Simulation summary

Compound & Symmetry & Case & Method & Result & measured \\
\hline
Sr6CN2Te & P4/mmm, No. 123 & - & DFT (PBEsol) & mean atomic volume 25 A^3/atom & - \\
PbZnSSe & R3m, No. 160 & using the CdZnSSe cell parameters & HSE06@PBE & calculated lowest direct band-gap energy E_dir 1.733 eV & - \\
TaReS3Se & P3m1, No. 156 & - & DFT-LDA & density of states within about 0.2 eV of the Fermi energy 0.734 states/eV per atom & - \\
Cu2ZnSnSe4 & I-42m & -2% uniaxial strain along [001] & DFT-LDA & calculated energy band gap 0.0 eV & unstrained Cu2ZnSnSe4 (tetragonal (kesterite or stannite), I-4): band gap 0.93 eV (300 K, spectroscopic ellipsometry) \\
Sc2InN3 & Immm & at 6 GPa & DFT (PBE) & mean atomic volume 12 A^3/atom & - \\
TaVNi & Amm2, No. 38 & - & DFT (PBE) & ΔH_f -0.2 eV atom⁻¹ & - \\
HfZr3O8 & C2/c & - & HSE03 & calculated energy band gap 5.5 eV & - \\
AlGa4As5 & I-4 & - & PET-OMat-S+D3(BJ) (machine-learned potential) & minimum optical phonon frequency ω_min at the Γ point (imaginary modes negative) 84.04 1/cm & - \\
Ti2PtPdSi4 & Pm, No. 6 & biaxially strained by -3.6% in the (100) plane & DFT (PBE) & lattice parameter a 5.916 Å; b-axis length 3.612 Å; lattice constant c 5.859 Å; ρ 6.760 g/cm³; mean nearest-neighbour distance 2.475 Å; shortest bond length from Ti to its first coordination sphere 2.512 Å & - \\
Ba2ZrSnO6 & P4/mmm, No. 123 & - & MACE-MPA-0+D3(BJ) (machine-learned potential) & shear modulus (VRH average) 86.33 GPa; modulus of elasticity (Hill average) 215.9 GPa; C11 260.2 GPa; C12 98.12 GPa; C13 78.59 GPa; C33 267.3 GPa & - \\
GdGa3O6 & Cm, No. 8 & - & DFT (PBEsol) & ΔH_f -2.3 eV atom⁻¹ & - \\
SnCdO2 & Cmc21 & - & rev-vdW-DF2 & m_e* 0.24 m₀ & - \\
akimotoite (magnesium metasilicate) & R-3, No. 148 & - & PET-OMat-S (machine-learned potential) & mean atomic volume 9 A^3/atom & volume 8.75 Å³/atom (diffraction) \\
In6AsPO8 & P23, No. 195 & - & SevenNet-0 (machine-learned potential) & mean atomic volume 18 A^3/atom & - \\
AlInN2 & P2/m & P2/m order with 56% unlike pairs & PET-OMAD-S (machine-learned potential) & ΔE relative to the Pm ordered structure (44% unlike pairs) 11.24 meV/atom & - \\
rock-salt columbium carbide & - & at 4.5 GPa & DFT (PBE) & density of states within about 0.2 eV of the Fermi energy 0.354 states/eV per atom; mean carrier speed at the Fermi energy 8.276 10⁵ m/s; ħω_p (directional average) 7.679 eV; orientationally averaged ρλ figure of merit 6.980 10⁻¹⁶ Ω m² & - \\